Task: estimate the r2SCAN result for Au₆RuHf₂ (001) (C2/m, No. 12) (12.4 Å film).
Answer: N(E) within ~0.2 eV of EF 0.330 states/eV per atom

Task: estimate the PBEsol result for SnCdEu (101̄0) (P6₃mc, No. 186) (4.2 Å film).
Answer: spin polarisation in the vicinity of the Fermi level 69.32 % and maximum atom-resolved spin moment 6.910 Bohr magnetons

Task: estimate the PBEsol result for PtNiTi₄ (P4/mmm, No. 123).
Answer: N(E) within ~0.4 eV of EF 0.822 states/eV per atom, Hill shear modulus 69.45 GPa, Hill Young's modulus EH 182.6 GPa, second-order elastic constant C11 251.4 GPa, second-order elastic constant C12 120.2 GPa and second-order elastic constant C13 132.5 GPa

Task: estimate the HISS result for Cu substituting for Au (site 1 of 3) in Y4Au3Al (Pmm2) (1 in 12).
Answer: N(E) within ~0.4 eV of EF 0.593 states/eV per atom

Q: What does SCAN give for Ti_{Sn} in A15 SnV₃ (25% Ti)?
A: The N(E) within ~0.4 eV of EF is 1.160 states/eV per atom.

Task: estimate the r2SCAN result for Ta_{V} in VP₂O₇ (C2/c, No. 15) (1 in 4).
Answer: net spin magnetic moment per cell 4 Bohr magnetons and maximum atom-resolved spin moment 1.581 Bohr magnetons

Task: estimate the OFR2 result for MoW3Te8 (Pm).
Answer: N(E) within ~0.4 eV of EF 0.270 states/eV per atom

Q: What does r²SCAN+D3(BJ) give for an ultrathin sheet of RhClI₂ (C2/m, No. 12) (1 layer)?
A: The cleaving energy is 0.22 J/m2.

Experiment gives GaCuSr2O3S (P4/nmm) a band gap of 2.43 eV (powder, diffuse reflectance).
Task: estimate the HSE12 result for GaCuSr₂O₃S (P4/nmm, No. 129).
Answer: calculated VBM–CBM gap 2.47 eV

Q: What does LDA give for V_{Mg}⁰ (next to 4 Mg, 8 Rh and 2 Si) in Rh₃Mg₂Si (Cmmm, No. 65) (36-atom cell, from the pure elements) (remark: doubtful: it includes the strain energy of another functional's geometry)?
A: The defect formation energy is 3.33 eV.

Task: estimate the PET-OMat-S (machine-learned potential) result for Sb substituting for Sn in Nb5Sn (C2/m) (1 in 4).
Answer: energy of substitution -0.11 eV

Q: What does PBEsol give for the (11-20) surface of RbNiBr3 (P63/mmc) (14.5 Å film) (remark: not the ground state)?
A: The CBM depth below vacuum is 4.78 eV.

Task: estimate the LDA result for Zr_{Cu}⁰ in CuZr₄Mg (P4/mmm, No. 123) (24-atom cell).
Answer: N(E) within ~0.4 eV of EF 1.049 states/eV per atom

Task: estimate the r2SCAN result for Al₃Cu₂NiY₃ (P6̄2m, No. 189).
Answer: N(E) within ~0.2 eV of EF 0.711 states/eV per atom

Task: estimate the LDA result for the (010) surface of KAsF6 (C2/m) (7.7 Å film).
Answer: valence band maximum below the vacuum level 9.98 eV

Task: estimate the optB88-vdW result for Sn2HfZrS6 (Pmc21) (remark: doubtful: it includes the strain energy of another functional's geometry).
Answer: formation energy referenced to the Pnma phases of SnZrS₃ and SnHfS₃ 0.053 meV/atom

Q: What does PBEsol+DMFT give for V_{Si}⁰ (site 1 of 2) in AlFe₂Si (Pm3̄m, No. 221) (32-atom cell)?
A: The largest persistent d-electron local moment in the paramagnet is 0.693 Bohr magnetons and the highest instantaneous on-site magnetic moment of the d electrons is 1.772 Bohr magnetons.

Task: estimate the rVV10 result for SnIrSe₄ (C2/m, No. 12).
Answer: N(E) within ~0.2 eV of EF 0.676 states/eV per atom, Hill shear modulus 15.47 GPa, Hill Young's modulus EH 41.72 GPa and Hill-averaged Poisson ratio 0.348

Q: What does HISS give for corundum-type vanadium sesquioxide (112̄0) (R3̄c, No. 167) (7.2 Å film) (remark: doubtful)?
A: The valence band maximum below the vacuum level is 6.20 eV.

Q: What does PBEsol give for Hf_{Zr}⁰ in a sheet of ordered Hf₀.₆Zr₀.₄Se₂ (30-atom cell)?
A: The valence band maximum below the vacuum level is 5.48 eV.

Task: estimate the PBEsol+DMFT result for CrMoW₂N₄ (112̄0) (P6̄m2, No. 187) (4.2 Å film).
Answer: largest persistent d-electron local moment in the paramagnet 0.905 Bohr magnetons, highest instantaneous on-site magnetic moment of the d electrons 2.064 Bohr magnetons and QP mass enhancement 1.542

Q: What does LDA give for a sheet of NbMoSe2Te2 (Cm) (1 layer) (remark: doubtful)?
A: The E_vac − EF is 5.19 eV.

Task: estimate the PET-OMat-S (machine-learned potential) result for ZnCo₂Hf₂ (Immm, No. 71).
Answer: formation energy from the elements -0.38 eV per atom

Task: estimate the HSEsol result for V_{Sr}⁰ in NiRh₄Sr₂Sb₃ (P4̄m2, No. 115) (30-atom cell).
Answer: N(E) within ~0.4 eV of EF 0.491 states/eV per atom, spin polarisation in the vicinity of the Fermi level -5.26 % and maximum atom-resolved spin moment 1.116 Bohr magnetons

Q: What does HSE12s give for Ga₃Ta₅ (I4/mcm, No. 140)?
A: The N(E) within ~0.4 eV of EF is 0.467 states/eV per atom.

Q: What does LDA give for the (100) surface of CsCuSe (Cmcm) (10.9 Å film)?
A: The CBM depth below vacuum is 1.71 eV.

Task: estimate the TM result for VPt (P4/mmm).
Answer: N(E) within ~0.2 eV of EF 0.675 states/eV per atom and avg. Fermi velocity vF 4.653 10⁵ m/s

Q: What does r2SCAN give for Au_{Pt} in Pt₄LaCa (F4̄3m, No. 216) (1 in 16)?
A: The a-axis length is 7.759 angstrom, the average bond length at the dopant site (6 nearest neighbors) is 2.760 angstrom and the lattice volume change on a per-atom basis is 0.677 %.

Q: What does PBEsol give for CaBa₂S₃ (100) (Immm, No. 71) (8.6 Å film)?
A: The CBM depth below vacuum is 1.87 eV.

Q: What does optB88-vdW give for TiFePt2 (P4/mmm) (remark: doubtful)?
A: The N(E) within ~0.4 eV of EF is 0.569 states/eV per atom, the spin polarisation in the vicinity of the Fermi level is -77.42 % and the maximum atom-resolved spin moment is 2.369 Bohr magnetons.

Task: estimate the HSE06 result for V_{Zr}⁰ (site 1 of 3) in RuZr₅ (P4/mmm, No. 123) (24-atom cell, Zr-rich) (remark: doubtful: it includes the strain energy of another functional's geometry).
Answer: defect formation energy 2.43 eV

Task: estimate the PBEsol result for the (100) surface of TiCuGeSi (P4/nmm) (10.8 Å film).
Answer: calculated VBM–CBM gap 0.00 eV